MACE-MPA-0 (machine-learned potential) predicts that trigonal Ru2IrCo [P3m1, #156] has a mean atomic volume of 13 Å³/atom.

HSE06@PBE predicts that zincblende zinc oxide has a calculated minimum direct energy gap of 2.334 eV. In experiments on ZnO (F-43m), the band gap is 3.27 eV (zinc blende).

r2SCAN predicts that rhombohedral TiNb4C2N3 [R-3m, #166] has a near-Fermi-level density of states (DOS, window half-width ≈ 0.2 eV) of 0.382 states/eV per atom.

PBE gives PbZrO3 [Pnma] a calculated bandgap energy of 2.7 eV.

PBE predicts that hexagonal Ag7Mg [P-6m2, #187] has a near-Fermi-level density of states (DOS, window half-width ≈ 0.2 eV) of 0.322 states/eV per atom.

SevenNet-l3i5 (machine-learned potential) gives monoclinic MgMnTe2 [Cm, #8] (uniaxial strain ∥ [001]: +1.5%) a mean atomic volume of 34 Å³/atom.

SCAN gives hexagonal InVC2 [P6_3mc, #186] (remark: doubtful: it includes the strain energy of another functional's geometry) an enthalpy of formation of 0.6 eV atom⁻¹.

PBEsol predicts that CsRbCa2Cl6 [P4/mmm] has an electron effective mass m* of 0.40 m0.

PBEsol0 predicts that Sc2AlN3 [I-4m2] has a calculated minimum direct energy gap of 4.281 eV.

PET-OMat-S (machine-learned potential) gives tetragonal ordered Zr0.5Ti0.5S2 [P-4m2, #115] an enthalpy of formation of -1.1 eV atom⁻¹.

PET-OMat-S (machine-learned potential) predicts that trigonal Hf4Al2CN [P-3m1, #164] has a shear modulus (VRH average) of 94.49 GPa, a Young's modulus (Voigt–Reuss–Hill average) of 231.9 GPa, an elastic tensor component C11 of 264.1 GPa, an elastic tensor component C12 of 66.81 GPa, an elastic tensor component C13 of 90.93 GPa and an elastic tensor component C33 of 249.1 GPa.

PBEsol predicts that PdNi3SiGe3 [Pm] has a unit-cell parameter a of 5.406 Å, a unit-cell edge length b of 3.430 Å, a c-axis lattice parameter of 5.826 Å, a density of 8.123 g/cm3, a nearest-neighbor distance averaged over all atoms of 2.345 Å and a lattice parameter β (conventional cell) of 90.20 degrees.

PBEsol gives rhombohedral Ni3Au3Sn2 [R-3m, #166] (+1% biaxial strain parallel to (10-10)) a mean atomic volume of 16 Å³/atom.

PBE gives orthorhombic ordered Hf0.25Zr0.75O2 [Amm2, #38] (uniaxial strain ∥ [010]: +1.5%) a longest Hf bond length in the first coordination shell of 2.086 Å and a ⟨ε⊥⟩ of -0.502 %.

PBE gives hexagonal NbVS4 [P-6m2, #187] a near-Fermi-level density of states (DOS, window half-width ≈ 0.2 eV) of 0.621 states/eV per atom, a spin polarisation of the electronic states near the Fermi level of -18.43 % and a maximum spin magnetic moment on a single atom of 0.774 μ_B.

PBE gives trigonal VNbN [P3m1, #156] a near-Fermi-level density of states (DOS, window half-width ≈ 0.2 eV) of 0.504 states/eV per atom and an average vF of 4.418 10⁵ m/s.

PBE gives monoclinic TiTaPt2Si4 [P2/m, #10] a density of 9.947 g/cm3, a nearest-neighbor distance averaged over all atoms of 2.538 Å, a unit-cell parameter a of 4.852 Å, a unit-cell edge length b of 3.501 Å, a c-axis lattice parameter of 7.186 Å and a lattice parameter β (conventional cell) of 90.03 degrees.

r2SCAN predicts that BaScV2O6 [P-1] has a total magnetic moment per atom of 0.3 μB/atom.

rev-vdW-DF2 predicts that triclinic nickel(II) hexafluoroantimonate (NiSb2F12) [P-1, #2] has a total magnetic moment per atom of 0.1 μB/atom.

PBEsol predicts that tetragonal Pd5ZnSe [P4/mmm, #123] (in the unit cell of Pd5CdSe) (remark: without LO-TO splitting) has an ω_max(Γ) of 204 1/cm.

PBE gives orthorhombic MnFePtCo5 [Pmmm, #47] (uniaxial strain ∥ [010]: +2%) a unit-cell parameter a of 3.565 Å, a unit-cell edge length b of 5.228 Å, a c-axis lattice parameter of 5.162 Å, a density of 10.37 g/cm3, a nearest-neighbor distance averaged over all atoms of 2.492 Å and a shortest Pt nearest-neighbour distance of 2.581 Å.

PBEsol gives a 2D slab of TaMoO4 a near-Fermi-level density of states (DOS, window half-width ≈ 0.2 eV) of 0.299 states/eV per atom.

PBEsol gives Pb2HfZrO6 [I4mm] (-1% biaxial strain in the (110) plane) (remark: doubtful) a harmonic average of the effective mass of holes over crystal directions of 0.534 m0.

r2SCAN gives hexagonal Li3P [P63/mmc] (+1% biaxial strain in the (0001) plane) a mean atomic volume of 15 Å³/atom. In the lab, unstrained Li3P (P63/mmc) shows a volume of 14.63 Å³/atom (167 K, diffraction).

rev-vdW-DF2 gives hexagonal ordered W0.5Mo0.5Te2 [P-6m2, #187] a unit-cell parameter a of 3.550 Å, a c-axis lattice parameter of 14.11 Å, a density of 8.525 g/cm3 and a nearest-neighbor distance averaged over all atoms of 2.741 Å.

LAK predicts that monoclinic Cd3In2SnO8 [Cm, #8] has a calculated minimum direct energy gap of 0.732 eV.

PBEsol gives Co2Ni2GeSi3 [Pm] (-1.5% biaxial strain in the (100) plane) a near-Fermi-level density of states (DOS, window half-width ≈ 0.2 eV) of 0.340 states/eV per atom, a ΔE vs. the undeformed cell of 4.605 meV/atom and a mean in-plane stress (negative in compression) of -4.016 GPa.

PBE predicts that a 2D slab of W2MoS6 (+2.4% in-plane uniaxial strain perpendicular to the shortest lattice vector) has an E_vac − E_CBM of 4.1 eV.

HSEsol predicts that rhombohedral ordered Ge0.6Si0.4 [R3m, #160] has a calculated bandgap energy of 1.0 eV. Measurements on Ge0.6Si0.4 (alloy, amorphous) find an optical gap of 1.53 eV (film, hydrogenated (about 10 at.% H), E04 gap (absorption 10^4 cm-1), photothermal deflection spectroscopy).

PBEsol gives C11b Hf2Cu (uniaxial strain ∥ [001]: +2.4%) a mean atomic volume of 18 Å³/atom. Experimentally, unstrained Hf2Cu (I4/mmm) has a volume of 18.64 Å³/atom (diffraction).

PBEsol gives tetragonal Ba2ZrPbO6 [P4/mmm, #123] (uniaxial strain ∥ [001]: -1%) a mean atomic volume of 15 Å³/atom.

PBEsol predicts that a sheet of In2GaSe3 (+1% uniaxial strain along a shortest lattice vector, other dimensions held) has an ionization potential of 5.8 eV.